Simulation summary

According to PBEsol, ThTi2O6 [C2/m] (+3% uniaxial strain along [001]) (remark: without LO-TO splitting) has a top zone-centre optical mode of 723 1/cm. Measurements on unstrained ThTi2O6 (brannerite (monoclinic), C2/m) find a highest zone-centre phonon of 765 cm⁻¹ (ceramic, Raman spectroscopy).
At the r2SCAN level, tellurium [C2/m] (remark: doubtful: the k-mesh, or the interpolation on it, may be too coarse) shows a density of states N(E) averaged over approximately E_F ± 0.2 eV of 0.264 states/eV per atom and a mean magnitude of the group velocity on the Fermi surface of 6.524 10⁵ m/s.
According to MACE-MPA-0 (machine-learned potential), HgZnSeTe [P2] (+3% biaxial strain in the (001) plane) has an elastic strain energy of 6.686 meV per atom and a mean biaxial stress (tension positive) of 1.232 GPa.
At the PBE level, Zn₃P₂O₈ [C2/c] (uniaxial strain ∥ [010]: +2.4%) shows an electron effective mass m* of 0.44 m₀.
At the PBEsol level, a two-dimensional (2D) nanosheet of Cr₂PbGeI₂ (remark: doubtful) shows a vacuum work function of 4.56 eV.
According to PET-OMat-S (machine-learned potential), ordered AlAs₀.₅Sb₀.₅ [P4̄m2] (using the Ga₂AsSb cell parameters) has a second-order elastic constant C44 of 41.80 GPa, a ν_VRH of 0.256, a longitudinal sound velocity v_l (polycrystalline) of 5.069 km/s, a S-wave velocity of the polycrystalline material of 2.904 km/s and an elastic Debye temperature θ_D of 320.8 K.
At the LDA level, ordered W₀.₅Mo₀.₅Te₂ [P6̄m2] shows an electron effective mass m* of 0.51 m₀.
At the rSCAN level, MgZn₄S₃Se₂ [R3m] (under biaxial strain of -0.8% in the (0001) plane) shows a calculated bandgap energy of 2.29 eV.
At the r2SCAN level, a two-dimensional (2D) nanosheet of BiSb₃Te₆ shows a CBM depth below vacuum of 4.36 eV.
According to MACE-MPA-0 (machine-learned potential), Ba₂SrTi₃O₉ [P4/mmm] (uniaxial strain ∥ [001]: +0.5%) has an elastic strain energy of 0.226 meV per atom and a tension-positive uniaxial stress of 1.132 GPa.
At the CHGNet 0.3.0 (machine-learned potential) level, ordered Hf₀.₅Zr₀.₅O₂ [P4̄m2] (pressurized to 4 GPa) shows an average volume per atom of 11.2 Å³/atom.
At the LDA level, InGa₂PSb₂ [I4̄m2] shows an average volume per atom of 26.7 Å³/atom.